Simulation summary

HSE06 run on Pd2SrZr (P4/mmm), (001) biaxial strain, ε = -1.5% finished: volume per atom = 21.7 A^3/atom
PET-MAD-S 1.6 (machine-learned potential) run on BiCu2LiS4 (I-42m) finished: volume per atom = 21.0 A^3/atom
vdW-DF run on ScV5 (Cmmm) finished: volume per atom = 15.5 A^3/atom
HSE06 run on AcSBr (P4/nmm), +2.4% uniaxial strain along [001] finished: volume per atom = 32.3 A^3/atom
PBEsol run on F4PbSr (R-3m) finished: volume per atom = 16.5 A^3/atom
r2SCAN run on SrCuO2 (Cmcm) finished: volume per atom = 14.2 A^3/atom
TPSS run on Ga2La (I4_1/amd) finished: volume per atom = 23.5 A^3/atom [expt.: Ga2La (P6/mmm): volume = 23.72 Å³/atom (293 K, diffraction)]
r2SCAN run on MgSe (magnesium selenide) (P4_2/mnm) finished: volume per atom = 27.4 A^3/atom
PBEsol run on CSi2Sn5 (Cmm2) finished: volume per atom = 25.1 A^3/atom
SCAN+rVV10 run on La3Te2S (P-3m1), at 6 GPa finished: volume per atom = 28.4 A^3/atom
PET-OMat-S (machine-learned potential) run on pyrochlore calcium pyrotantalate, under 5 GPa pressure finished: volume per atom = 12.8 A^3/atom [expt.: Ca2Ta2O7 (Fd-3m) at ambient pressure: volume = 12.67 Å³/atom (diffraction)]
SevenNet-l3i5 (machine-learned potential) run on double perovskite GeLa2MgO6 finished: volume per atom = 12.1 A^3/atom
PET-OMat-S (machine-learned potential) run on Br4I2K2Te (I4/m) finished: volume per atom = 40.2 A^3/atom
LDA run on Ga2SeSTe (Cc) finished: volume per atom = 25.8 A^3/atom
r2SCAN run on Hf2IrTa (P4/mmm) finished: volume per atom = 18.5 A^3/atom
rVV10 run on Sn6As5P (Cm) finished: volume per atom = 28.9 A^3/atom
r2SCAN+D3(BJ) run on Pd3Au (I4/mmm) finished: volume per atom = 15.3 A^3/atom
TM run on GeHfTi (Ima2) finished: volume per atom = 17.4 A^3/atom
PBEsol run on ordered CdBeS1.5Se0.5 (Amm2) finished: volume per atom = 19.6 A^3/atom
MS1 run on Ag2InTa (P4mm) finished: volume per atom = 18.0 A^3/atom
PBEsol run on InPtRhZr (I-4m2) finished: volume per atom = 16.9 A^3/atom
PBEsol run on Ca2Sn3Al (P1) finished: volume per atom = 26.0 A^3/atom
r2SCAN0 run on Na2CN2 (disodium cyanamide) (C2/m) finished: volume per atom = 12.6 A^3/atom
HSE06 run on CdSe (cadmium selenide) (R3m) finished: volume per atom = 29.0 A^3/atom [expt.: CdSe (P63mc): volume = 28.05 Å³/atom (diffraction)]